- Sc2InGaO6 (R3), -2% uniaxial strain along [0001]: PBEsol lattice constant a 5.290 Å, lattice constant c 13.88 Å, density 5.488 g/cm³, mean distance to the nearest neighbour 2.012 Å, shortest distance from O to its first shell of neighbours 1.957 Å, longest distance from O to its first shell of neighbours 2.261 Å
- V4TlO10 (C2/m): PBE+U lattice constant a 11.76 Å, lattice constant b 3.712 Å, lattice constant c 10.09 Å, β of the conventional cell 100.8 ° [measured: a = 11.609, b = 3.688, c = 9.629 Å (diffraction, on the paper's own axes)]